Computed values

crystal & space group & case & lab value & functional & remark & result \\
\hline
Hf2CrN3 & Immm & +1.5% biaxial strain in the (001) plane, other dimensions held & - & HSE06 & - & net magnetic moment 0.50 μB/atom \\
MgHgSn2As2P2 & C2 & - & - & r2SCAN & - & volume 26.6 Å³/atom \\
KNbO3 & P4mm & +2% uniaxial strain along [001] & unstrained KNbO3 (orthorhombic perovskite, Amm2): highest zone-centre phonon 600 cm⁻¹ (ceramic, 300 K, Raman) & PBEsol & without LO-TO splitting & highest zone-center phonon frequency 621 cm-1 \\
Mg3CuGa3Ge2 & P-62m & - & - & MACE-MPA-0 (machine-learned potential) & - & formation energy -0.15 eV/atom \\
Ta2W2MoN5 & P3m1 & +0.8% uniaxial strain along [0001] & - & r2SCAN & - & calculated band gap 0.00 eV \\
Ti2RuB2 & P4/mbm & - & - & rMS-RPBEl & - & formation energy -0.91 eV/atom \\
Mg3NbIr4 & P4/mmm & - & - & PBEsol & - & formation energy -0.44 eV/atom \\
Mg2PbI6 & C2/m & - & - & r2SCAN+rVV10 & - & calculated smallest direct gap 3.492 eV \\
CrAu5 & Cmmm & -1.5% biaxial strain in the (001) plane & - & HSEsol & - & volume 16.6 Å³/atom \\
NbIrTiAl & F-43m & - & - & HISS & not the ground state & elastic constant C44 130.0 GPa; largest spin moment on one atom 1.853 μB; Poisson's ratio (Hill average) 0.266; longitudinal speed of sound in a polycrystal 6.093 km/s; transverse speed of sound in a polycrystal 3.442 km/s; elastic Debye temperature 457.5 K \\
HgNi & Pm-3m & -2.25% biaxial strain in the (001) plane & - & WC & - & density of states within about 0.2 eV of the Fermi level 0.603 states/eV per atom; mean Fermi velocity 5.312 10⁵ m/s; energy relative to the unstrained cell 3.749 meV/atom; mean in-plane stress, positive in tension -1.870 GPa \\
Cd3HgS3Se & Pm & - & - & r2SCAN & - & calculated band gap 0.83 eV \\
B3N2As & I-4m2 & +0.75% uniaxial strain along [110] & - & DD-r2SCANH & - & calculated band gap 1.91 eV \\
La2CuO2 & I4/mmm & on the lattice of La2ZnO2 & - & r2SCAN & - & density of states within about 0.2 eV of the Fermi level 0.351 states/eV per atom; Drude plasma energy (mean over directions) 2.947 eV; Drude plasma energy (in the basal plane) 3.592 eV; Drude plasma energy (along c) 0.500 eV; resistivity times mean free path, ρλ (mean over directions) 26.86 10⁻¹⁶ Ω m²; resistivity times mean free path, ρλ (in the basal plane) 18.06 10⁻¹⁶ Ω m² \\
Ta2Ru & I4/mmm & - & - & r2SCAN & - & density of states within about 0.2 eV of the Fermi level 0.879 states/eV per atom; mean Fermi velocity 3.825 10⁵ m/s; Drude plasma energy (mean over directions) 5.720 eV; Drude plasma energy (in the basal plane) 6.134 eV; Drude plasma energy (along c) 4.785 eV; resistivity times mean free path, ρλ (mean over directions) 8.703 10⁻¹⁶ Ω m² \\
Cs2KRbAg2P2 & Pm & - & - & evGW0@r2SCAN & - & calculated band gap 1.99 eV \\
Ca2MgY & P4mm & - & - & PBEsol & - & calculated band gap 0.00 eV \\
Ga2Al3As5 & Cm & -2.4% uniaxial strain along [100] & - & r2SCAN & - & energy relative to the unstrained cell 5.667 meV/atom; uniaxial stress, positive in tension -3.315 GPa \\
HgYOSe & C2 & - & - & PBEsol & - & volume 20.6 Å³/atom \\
lead bismuth oxyiodide & I4mm & - & - & r2SCAN & - & calculated smallest direct gap 2.572 eV \\
CdAlAsS & R3m & on the lattice of CdGaAsS & - & r2SCAN & without LO-TO splitting & highest zone-center phonon frequency 411 cm-1 \\
4H-carborundum & - & at 10 GPa & SiC (cubic, F-43m) at ambient pressure: smallest direct gap 6.0 eV (300 K) & HSE12s & - & calculated smallest direct gap 4.480 eV \\
MgFeGa & I4mm & - & - & HISS & not the ground state; doubtful: it relaxed to a cell whose proportions differ from the given one's by over 8% & lowest optical phonon at the zone centre (negative if imaginary) 149.1 cm⁻¹ \\
Li2HgSiS2Se2 & Fmm2 & - & - & r2SCAN & doubtful & hole mass (harmonic mean over directions) 1.027 m_e \\